Crystal, Symmetry, System, Method, Computed smallest valence-to-conduction band gap at the same k-point [eV], experiment
LiBiO3, R-3c, at 2.5 GPa, DFT-r2SCAN, 1.230, LiBiO3 (Pccn) at ambient pressure: optical gap = 1.7 eV (diffuse reflectance)
W3S4Se2, -, "sheet, +2.4% biaxial strain in its plane", DFT (LDA), 1.416, -
cubic ZrO2, -, -, RPBE, 3.819, "ZrO2 (monoclinic, P21/c): smallest direct gap = 5.3 eV (electron energy loss spectroscopy)"
InBPSb, R3m, at 1.5 GPa, HSE06@PBE, 1.389, -